Q: What does PBE give for 1T-hafnium disulphide (space group P-3m1)?
A: The hole mass (harmonic mean over directions) is 0.629 m_e.

Task: estimate the PBE+D3(BJ) result for monoclinic Hf2ZrSe4Te2 (space group C2/m) ((100)-plane biaxial strain: +3.6%, cell clamped out of plane).
Answer: energy relative to the unstrained cell 16.19 meV/atom and mean in-plane stress, positive in tension 2.648 GPa

Q: What does PBE0@PBE give for a 2D slab of ordered In0.5Ga0.5Se?
A: The calculated smallest direct gap is 3.110 eV.

Q: What does AM05 give for orthorhombic ordered W0.5Mo0.5 (space group Cmmm) (remark: without LO-TO splitting)?
A: The highest zone-center phonon is 255 cm⁻¹.

Q: What does PBEsol give for a 2D slab of carbon (+2.4% in-plane uniaxial strain perpendicular to the shortest lattice vector)?
A: The lowest optical phonon at the zone centre (negative if imaginary) is 875.6 cm⁻¹.

Q: What does PBE give for orthorhombic zirconium oxide (space group Pca2_1) (+0.75% uniaxial strain parallel to [001])?
A: The volume is 11.6 Å³ per atom.
Experimentally, unstrained ZrO2 (Pca21) has a volume of 11.28 Å³/atom (diffraction).

Q: What does HSE06 give for a sheet of PbSnO2 (+1.5% uniaxial strain along a shortest lattice vector, other dimensions held)?
A: The calculated band gap is 3.25 eV.

Task: estimate the rVV10 result for WSn3Te8 (space group P-6m2) (on the lattice of WMo3Te8) (remark: doubtful: differences from other cells or methods may come from unequal k-meshes, smearings or other settings).
Answer: elastic constant C44 15.32 GPa

Task: estimate the PBEsol result for monoclinic YSc2In3N6 (space group C2/m) (biaxial ε∥ = +1.5%, (010) plane) (remark: doubtful).
Answer: electron effective mass 0.21 electron masses

Q: What does LDA give for a sheet of NiSe?
A: The work function is 4.84 eV.

Q: What does vdW-DF give for cubic elemental antimony (space group Pm-3m) (R-3m starting geometry)?
A: The bulk modulus is 45 GPa.
When Sb (R-3m) is measured, the bulk modulus is 40.4 GPa (piston-cylinder compression).

Task: estimate the PBE result for a 2D slab of yttrium(III) iodide.
Answer: mean distance to the nearest neighbour 3.043 Å, height between the outermost atoms 3.535 Å, lattice constant a 7.698 Å and mean distance from the Y site to its 6 nearest neighbours 3.043 Å